Computed values

Formula, Space group, Case, expt., Functional, Remark, Result
Na3Li3Cl4I2, "P2/m, #10", +3% (100) biaxial strain, -, PBEsol+D3(BJ), -, calculated direct band gap 2.771 eV
Cd2Hg2S2TeSe, "Pm, #6", +2.4% uniaxial deformation along [001], -, PBE, -, volume per atom 30 Å³ per atom
TaMoN2, "P-3m1, #164", +1.6% (10-10) biaxial strain, -, PET-OMAD-S (machine-learned potential), -, energy relative to the unstrained structure 11.10 meV atom⁻¹; mean in-plane stress σ_∥ (positive = tensile) 10.95 GPa
InGa3SeS3, "P3m1, #156", +1.6% (0001) biaxial strain, -, PBE+D3(BJ), without LO-TO splitting, highest phonon wavenumber at q = 0 (without LO–TO splitting) 327 cm⁻¹
TaNbO4, "P2_1/c, #14", -, -, SevenNet-l3i5 (machine-learned potential), without LO-TO splitting, highest phonon wavenumber at q = 0 (without LO–TO splitting) 644 cm⁻¹
hafnium(IV) silicate, "I-4m2, #119", "+1.5% biaxial strain in (001), no Poisson relaxation", unstrained HfSiO4 (I41/amd): highest zone-centre phonon = 1018 cm⁻¹ (Raman spectroscopy), LDA, without LO-TO splitting, highest phonon wavenumber at q = 0 (without LO–TO splitting) 781 cm⁻¹
TiSeTe, -, two-dimensional crystal, -, PBEsol, without LO-TO splitting, highest phonon wavenumber at q = 0 (without LO–TO splitting) 311 cm⁻¹
SnGeSeTe, -, two-dimensional crystal, -, rev-vdW-DF2, -, a-axis lattice constant 4.197 angstrom; cell parameter along the b axis 4.594 angstrom; average nearest-neighbor distance 2.729 angstrom; thickness between the outermost atoms 8.738 angstrom; distance from germanium to the closest atom in its first coordination shell 2.548 angstrom; distance from Ge to its farthest first-shell neighbor 2.823 angstrom
Mn2FeNi, P4/mmm, -0.75% biaxial strain in the (100) plane, -, PBEsol, -, cell parameter along the c axis 5.553 angstrom; crystal density 8.334 g/cc; average nearest-neighbor distance 2.430 angstrom; distance from nickel to the closest atom in its first coordination shell 2.460 angstrom; distance from Ni to its farthest first-shell neighbor 2.460 angstrom; lattice strain perpendicular to the (100) planes 1.032 %
Sc2InGaO6, "R3, #146", +1.5% (0001) biaxial strain, -, r²SCAN+rVV10, -, calculated direct band gap 3.756 eV
Nb3Al5, "Pmmm, #47", -, -, MACE-MPA-0 (machine-learned potential), -, enthalpy of formation -0.3 eV atom⁻¹
PtCo2Si3, P4/mmm, -, -, PBE, -, average DOS within approximately ±0.2 eV of the Fermi level 0.728 states/eV per atom; near-E_F spin polarization -43.34 %; largest local magnetic moment (spin contribution) 0.389 μ_B
Fe2RuZn, "Fm-3m, #225", -, -, SevenNet-l3i5 (machine-learned potential), -, enthalpy of formation 0.1 eV atom⁻¹
Zr3CN2, "Immm, #71", +1% uniaxial deformation along [001], -, PBEsol, -, distance from N to its farthest first-shell neighbor 2.322 angstrom; mean lateral strain ε_lat -0.226 %
zinc-blende gallium monophosphide, "F-43m, #216", +2% (110) biaxial strain, unstrained GaP (F-43m): volume = 20.24 Å³/atom (diffraction), LDA, -, volume per atom 20 Å³ per atom
titanium(IV) oxide, "Fm-3m, #225", lattice fixed to that of ZrO2, "unstrained TiO2 (anatase, I41/amd): hole mass = 0.8 m_e", revPBE, -, hole conductivity effective mass (directional harmonic mean) 0.582 mₑ